Computed values

Q: What does r2SCAN meta-GGA give for CuMoO4-III (P-1) (-1.5% biaxial strain in the (010) plane) (remark: not the ground state)?
A: The computed Eg is 0.66 eV.

Task: estimate the HSE06 hybrid DFT result for orthorhombic Al1 La3 Mg2 Y3 Zn3 (Imm2).
Answer: enthalpy of formation -0.29 eV per atom

Task: estimate the r2SCAN meta-GGA result for Sr2FeO3 (Immm) (remark: doubtful).
Answer: frequency of the lowest Γ-point optical mode (negative values denote imaginary frequencies) 111.9 cm-1

Task: estimate the r2SCAN meta-GGA result for monoclinic Cu1 Ga1 S1 Te1 (Cc).
Answer: conduction-band effective mass 0.12 mₑ

Q: What does PET-OMat-S (machine-learned potential) give for CaNi2P2 (I4/mmm) (remark: without LO-TO splitting)?
A: The highest optical phonon frequency at Γ is 346 cm-1.

Task: estimate the GGA-PBEsol result for palladium.
Answer: single-crystal elastic constant C44 77.62 GPa, νH 0.379, polycrystalline longitudinal elastic wave velocity vl 4.774 km s⁻¹, transverse elastic wave velocity in the polycrystal 2.108 km s⁻¹ and ΘD (elastic) 290.3 K
Experiment gives Pd (Fm-3m) a C44 of 71.37 GPa (single crystal, 293 K, ultrasonic), a Poisson's ratio of 0.394 (fcc, 298 K, annealed), a longitudinal speed of sound of 4.68 km/s, a transverse speed of sound of 1900 m/s (fcc) and a Debye temperature of 275 K (fcc, 298 K, calorimetric).

Q: What does GGA-PBEsol give for orthorhombic ordered BeHgS0.5Te1.5 (Pmm2) (-3% biaxial strain in the (001) plane)?
A: The strain energy is 10.43 meV per atom and the direction-averaged in-plane stress σip (positive for tension) is -2.263 GPa.

Q: What does HSE12 give for La3FeRu2Co6 (C2/m)?
A: The mean atomic volume is 19.9 Å³/atom.

Q: What does PBEsol+SOC give for orthorhombic Au4 Eu2 Ga1 In2 Zn1 (C222)?
A: The DOS near EF (about ±0.2 eV) is 1.197 states/eV per atom, the largest single-site spin moment (m_max) is 6.464 μB and the highest atom-resolved orbital moment mL in absolute value is 0.472 μB.

Q: What does rev-vdW-DF2 give for trigonal Cd1 I6 Pb2 (P-31m) (remark: without LO-TO splitting)?
A: The highest optical phonon frequency at Γ is 122 cm-1.

Q: What does PET-OMAD-S (machine-learned potential) give for β-MoNi4?
A: The single-crystal elastic constant C44 is 129.4 GPa, the νH is 0.322, the polycrystalline longitudinal elastic wave velocity vl is 6.022 km s⁻¹, the transverse elastic wave velocity in the polycrystal is 3.086 km s⁻¹ and the ΘD (elastic) is 459.3 K.

Q: What does GGA-PBEsol give for orthorhombic Hf3 Mo1 Si2 (Cmmm)?
A: The mean atomic volume is 17.0 Å³/atom.

Q: What does r2SCAN meta-GGA give for Cs2PbZn2S4 (C2/m)?
A: The mean atomic volume is 27.9 Å³/atom.

Q: What does HSE06 hybrid DFT give for L12 trititanium aluminide?
A: The mean atomic volume is 16.4 Å³/atom.
Experimentally, Ti3Al (P63/mmc) has a volume of 16.72 Å³/atom (300 K, diffraction).

Task: estimate the HISS+SOC result for rhombohedral Ca1 Ga3 Li1 Ru1 (R3m) (-1.5% biaxial strain in the (0001) plane).
Answer: DOS near EF (about ±0.2 eV) 0.364 states/eV per atom, strain energy 3.746 meV per atom and direction-averaged in-plane stress σip (positive for tension) -2.407 GPa

Task: estimate the GGA-PBEsol result for monoclinic Cl2 F4 Ga1 Tl1 (C2/m).
Answer: mean atomic volume 16.7 Å³/atom

Q: What does PET-MAD-S 1.6 (machine-learned potential) give for CuO (P42/mmc)?
A: The frequency of the lowest Γ-point optical mode (negative values denote imaginary frequencies) is 170.2 cm-1.

Q: What does GGA-PBEsol give for orthorhombic ordered Cs0.2Rb0.8I0.8Cl0.2 (Immm)?
A: The bulk elastic modulus is 11 GPa.

Q: What does r²SCAN+SOC give for tetragonal Cu1 Ge1 Zr2 (P4/mmm) (on the lattice of Ti2CuGe)?
A: The DOS near EF (about ±0.2 eV) is 0.610 states/eV per atom.

Task: estimate the PET-MAD-S 1.6 (machine-learned potential) result for rhombohedral Pb1 S1 Se1 Sn1 (R-3m) (-2% biaxial strain in the (0001) plane).
Answer: frequency of the lowest Γ-point optical mode (negative values denote imaginary frequencies) 10.23 cm-1

Task: estimate the WC result for trigonal O1 Y6 (P-31m) (on the lattice of Sc6O).
Answer: DOS near EF (about ±0.2 eV) 1.101 states/eV per atom

Task: estimate the SCAN result for orthorhombic Ag1 Sn1 Y2 (Amm2).
Answer: DOS near EF (about ±0.2 eV) 0.624 states/eV per atom and avg. Fermi velocity vF 3.178 10⁵ m/s

Task: estimate the HSE06 hybrid DFT result for trigonal La1 Ni2 Sb2 Sr1 (P-3m1).
Answer: enthalpy of formation -0.90 eV per atom

Q: What does WC give for TiRu2RhAl2 (P4mm)?
A: The computed Eg is 0.00 eV.

Q: What does r²SCAN-L give for trigonal Al5 N6 Sc1 (P31m)?
A: The conduction-band effective mass is 1.11 mₑ.

Q: What does r2SCAN meta-GGA give for GeSi5C6 (P-4m2) (remark: doubtful)?
A: The κph ∥ c at 300 K is 119.2 W m⁻¹ K⁻¹.

Task: estimate the HSEsol+SOC result for LaRu (Pm-3m).
Answer: mean atomic volume 21.6 Å³/atom

Task: estimate the PET-OMat-S+D3(BJ) (machine-learned potential) result for Bi2S2Te (C2/m) (+1.5% uniaxial strain along [100]).
Answer: mean atomic volume 28.1 Å³/atom

Task: estimate the r2SCAN meta-GGA result for LaYPdGa (Amm2).
Answer: electron-phonon resistivity at 300 K 79.8 micro-ohm cm

Q: What does GGA-PBEsol give for tetragonal Pd2 Pt1 Zr1 (P4/mmm)?
A: The single-crystal elastic constant C13 is 159.6 GPa, the single-crystal elastic constant C33 is 311.3 GPa, the single-crystal elastic constant C44 is 114.4 GPa, the free-carrier plasma energy averaged over all directions is 2.564 eV, the Drude ħω_p (ab-plane component) is 2.603 eV and the intraband plasma energy for polarisation parallel to the c axis is 2.485 eV.

Task: estimate the HSE06 hybrid DFT result for rhombohedral ordered CdBe2S2.5Se0.5 (R3m).
Answer: frequency of the lowest Γ-point optical mode (negative values denote imaginary frequencies) 36.60 cm-1

Task: estimate the rev-vdW-DF2 result for trigonal Cd3 S2 Se1 (P31m).
Answer: computed Eg 0.76 eV